Al$_2$B$_2$O (R$\bar{3}$m, rhombohedral) by DFT-PBEsol → shear modulus 94 GPa, Young's modulus 239 GPa
CuNi$_3$Fe$_4$ (I4/mmm, tetragonal) by DFT-r2SCAN → largest atomic moment 2.94 μB, magnetisation 1.75 T, size of the spin polarisation at Fermi level 47 %, lead of parallel spins over the best other order 126 meV per magnetic atom
BiSr$_3$N (Pm$\bar{3}$m, cubic) by DFT-r2SCAN → bulk modulus 48 GPa
Mn$_4$NiO$_5$ (R$\bar{3}$m, rhombohedral), element: O by harmonic phonons (r2SCAN+U, with PBEsol+U's Born charges) → lowest optical phonon at Γ (negative if imaginary) by r2SCAN+U 84 cm⁻¹, highest phonon at Γ without the LO shift by r2SCAN+U 535 cm⁻¹, lowest phonon among the waves that double the cell (negative if imaginary) by r2SCAN+U 43 cm⁻¹, most imaginary phonon (negative, or 0 if there is none) by r2SCAN+U 0 cm⁻¹, top of the phonon spectrum by r2SCAN+U 542 cm⁻¹, mean phonon frequency by r2SCAN+U 279 cm⁻¹
vanadium(V) oxide (V$_2$O$_5$) (P2$_1$/m, monoclinic) by r2SCAN+U → calculated band gap 2.25 eV [experiment: V2O5 (orthorhombic layered (Pmmn)): optical gap 2.38 eV (optical reflectance)]
InFeO$_3$(121) slab (Pnma, orthorhombic) by r2SCAN+U → surface energy 1.22 J/m2
Ag2Sc3AsTe4 (R-3m) by r2SCAN+rVV10 → formation energy -1.01 eV/atom
Sn$_3$S$_4$ (C2/m, monoclinic) by r2SCAN+rVV10 → lattice thermal conductivity in its best direction at 300 K by the Boltzmann equation in r2SCAN 2.20 W/(m K)
dicalcium nitride (Ca$_2$N) (R$\bar{3}$m, rhombohedral) by vdW-DF3-opt2 → density 2.25 g/cm³, energy above competing phases -75 meV/atom, states at Fermi level 0.31 per eV per atom
K2OsO4 (Amm2) by r2SCAN+rVV10 → highest vibration at Γ, without the longitudinal shift 847 cm⁻¹, frequency of the strongest infrared line 614 cm⁻¹, share of the strongest infrared line in the strength of all 38 %, strength of the strongest infrared line 1910 km/mol per formula unit, strength per volume of all the infrared lines 46.41 km/mol per Å³
Hg$_2$As$_3$P (Cm, monoclinic) by Boltzmann equation in r2SCAN+rVV10 (remark: without scattering by electrons; metallic, and in good metals electrons carry most of the heat; the lattice part leaves out scattering by electrons, so may be too high) → ratio of the best direction's lattice thermal conductivity to the worst's at 300 K by the Boltzmann equation in r2SCAN 7.32, lattice thermal conductivity in its worst direction at 300 K by the Boltzmann equation in r2SCAN 1.30 W/(m K), mean lattice thermal conductivity at 300 K by the Boltzmann equation in r2SCAN 6.10 W/(m K)
Ba$_2$Si$_3$O$_{12}$Te$_2$ (P2$_1$3, cubic) by DFT-HSE06 → calculated least direct gap 5.27 eV, calculated band gap with spin-orbit coupling 5.06 eV